Q: What does r2SCAN+D3(BJ) give for a neutral aluminum antisite on the indium site in ordered In₀.₅Al₀.₅N in P3m1, No. 156 (36-atom supercell, elemental reference states) (remark: doubtful: it includes the strain energy of another functional's geometry)?
A: The ΔEf is -3.3 eV.

As measured, the (110) surface of GaSb (F-43m) has an ionisation energy of 4.91 eV ((110) face).
Q: What does HSE06 hybrid DFT give for a (110) slab of GaSb (d_slab = 4.3 Å)?
A: The E_vac − E_VBM is 5.2 eV.

Task: estimate the PBE+D3(BJ) result for a neutral antimony vacancy (site 1 of 5) in ordered Ga₀.₄Al₀.₆Sb in R3m, No. 160 (30-atom host supercell) (remark: doubtful).
Answer: total spin moment ms of the cell 0.328 Bohr magnetons and largest atomic spin magnetic moment 0.069 Bohr magnetons

Q: What does DFT-LDA give for ordered Al₀.₇₅Ga₀.₂₅P₀.₅As₀.₅ in Pm, No. 6?
A: The E_form is -0.5 eV/atom.

Task: estimate the r2SCAN meta-GGA result for a neutral lanthanum vacancy in CaCu5-type Ni₅La (36-atom host supercell).
Answer: electronic density of states near the Fermi level (within about 0.4 eV) 0.933 states/eV per atom, electron spin polarization in an energy window around EF -63.24 % and largest atomic spin magnetic moment 0.740 Bohr magnetons

Experimentally, Zn (P63/mmc) has a work function of 4.3 eV (approximate value, photoelectric).
Task: estimate the GGA-PBE result for the (001) surface of Zn in Fm-3m (9.6 Å film).
Answer: work function 4.5 eV

Q: What does WC give for the (10-11) surface of hexagonal-diamond Ge in P63/mmc (10.7 Å film, hydrogen-capped)?
A: The E_vac − E_VBM is 4.3 eV.

Q: What does r2SCAN meta-GGA give for a (100) slab of In₃NAs₂ in I4̄m2, No. 119 (d_slab = 6.1 Å)?
A: The theoretical bandgap is 0.0 eV.

Q: What does PET-OMat-S (machine-learned potential) give for L12 Pt₃Pd?
A: The average volume per atom is 15 A^3/atom.

Task: estimate the DFT-LDA result for aluminum-site tin (site 2 of 3) in Al₃Ga₃PSb₅ in P3m1, No. 156 (substitution level 1/9).
Answer: lattice constant a 4.270 angstrom, c-axis length 20.77 angstrom, average distance from the dopant site to its 4 nearest neighbors 2.806 angstrom and change in average atomic volume 1.645 %

Task: estimate the PBEsol+U result for the (100) surface of CoNbO4 in C2/m (11.5 Å film) (remark: doubtful: the cells may differ in a second way, such as a distortion that only some of them made, so their differences needn't come from the stated change).
Answer: E_vac − E_VBM 7.9 eV

Q: What does GGA-PBEsol give for YSe in Immm, No. 71?
A: The lattice constant a is 4.018 angstrom, the length of lattice vector b is 4.032 angstrom, the c-axis length is 5.686 angstrom, the crystallographic density Dx is 6.053 g/cc, the average nearest-neighbour interatomic distance is 2.843 angstrom and the mean separation ⟨d⟩ between selenium and its 6 closest neighbors is 2.845 angstrom.